scheelite-type SrWO4
functional: r2SCAN
calculated smallest valence-to-conduction band separation at the same k-point: 4.95 eV

Eu2ZnGe2OS6 (P-421m)
functional: BEEF-vdW
remark: in its own antiferromagnetic order
magnetic moment: 0.00 μB/atom

hexagonal CsMnBr3 (P63/mmc)
functional: PBEsol
calculated smallest valence-to-conduction band separation at the same k-point: 1.96 eV

cubic La3Se4 (I-43d)
functional: rVV10
E_f: -2.01 eV atom⁻¹
measured: formation enthalpy = -1340 kJ/mol (298 K)

ferberite (FeWO4) (P2/c)
functional: rVV10
E_f: -1.97 eV atom⁻¹
measured: formation enthalpy = -1155 kJ/mol (298 K)

rhombohedral LaAlO3 (R-3c)
functional: PBE
cell parameter a: 5.413 Å
c lattice constant: 13.194 Å
measured: a = 3.792 Å (pseudocubic, 298 K, pseudocubic cell)

SrCd2Sb2 (P-3m1), on the r2SCAN+rVV10 structure
functional: DD-RSH-CAM
remark: without spin–orbit coupling, which may invert its bands
calculated E_gap: 0.71 eV

rock-salt CaS
functional: PET-OMAD, harmonic, on a structure that the potential relaxed and DFT didn't
zone-center transverse-optic mode frequency ωTO: 230 cm-1
measured: zone-centre TO phonon = 229 cm⁻¹

sphalerite-type CdTe
functional: r²SCAN+rVV10
frequency of the highest optical mode at Γ with LO–TO splitting: 166 cm-1
zone-centre longitudinal optic mode frequency: 166 cm-1
measured: zone-centre LO phonon = 169 cm⁻¹ (zincblende)

BiTeI (P3m1)
functional: PBEsol
remark: the highest polar mode's
zone-center transverse-optic mode frequency ωTO: 150 cm-1

beta-AgI, structure relaxed with r2SCAN+rVV10
functional: DD-RSH-CAM with spin-orbit coupling
calculated smallest valence-to-conduction band separation at the same k-point: 3.28 eV
measured: band gap = 2.8 eV

monoclinic NbF5 (C2/m)
functional: BLYP
remark: it relaxed far from the starting structure
cell parameter a: 14.933 Å
cell parameter along the b axis: 22.459 Å
c lattice constant: 10.587 Å
angle between the a and c axes: 100.19 °
measured: a = 9.627, b = 14.456, c = 5.128 Å (293 K, powder XRD, on the paper's own axes)

Cd4P2I3 (Pbca)
functional: r2SCAN
volume per atom: 29.4 A^3/atom
measured: volume = 28.83 Å³/atom (diffraction)

D03 Fe3Ga (Fm-3m)
functional: LDA
elastic modulus C33: 258 GPa
elastic modulus C44: 164 GPa
elastic modulus C66: 164 GPa

fcc Al
functional: r²SCANh
elastic modulus C33: 153 GPa
elastic modulus C44: 46.9 GPa
elastic modulus C66: 46.9 GPa
measured: C44 = 28.5 GPa (fcc)

Rb (Im-3m)
functional: B3LYP
cell parameter a: 5.747 Å
measured: a = 5.63 Å (bcc)

tetragonal BaMoO4
functional: MS2
E_f: -2.60 eV atom⁻¹
measured: formation enthalpy = -1545.6 kJ/mol (precipitated)

2-MnP4
functional: LAK
cell parameter a: 5.138 Å
cell parameter along the b axis: 5.878 Å
c lattice constant: 5.907 Å
lattice angle α: 107.29 °
angle between the a and c axes: 115.83 °
lattice angle γ: 93.51 °
measured: a = 5.861, b = 5.104, c = 5.836 Å (diffraction, on the paper's own axes)

hexagonal Be3Al2Si6O18 (P6/mcc)
functional: r²SCAN+D3
E_f: -3.09 eV atom⁻¹
measured: formation enthalpy = -9007 kJ/mol (beryl, 298 K)

antifluorite Na2Te
functional: rVV10
cell parameter a: 7.298 Å
measured: a = 7.3 Å (diffraction)

CdCl2-type CoCl2
functional: revTPSS
remark: it relaxed far from the starting structure
spin moment at the Co site: 2.56 μ_B
measured: ordered moment = 3.1 μB (rhombohedral, for Co, neutron diffraction)

orthorhombic Ba2SmInSe5 (Cmc21), structure relaxed with r2SCAN+rVV10
functional: LAK
remark: 4f levels left out
calculated smallest valence-to-conduction band separation at the same k-point: 1.88 eV

M-type hexaferrite BaFe12O19
functional: PBEsol, harmonic, on the crystal relaxed again in that
remark: relaxed again to a volume 8% smaller than its ground state's; without LO-TO splitting
ω_max(Γ): 621 cm-1
measured: BaFe12O19 (M-type hexaferrite (magnetoplumbite), P63/mmc): highest zone-centre phonon = 720 cm⁻¹ (film, Raman scattering)

α-CuInSe2
functional: B3LYP
E_f: -0.62 eV atom⁻¹
measured: formation enthalpy = -200 kJ/mol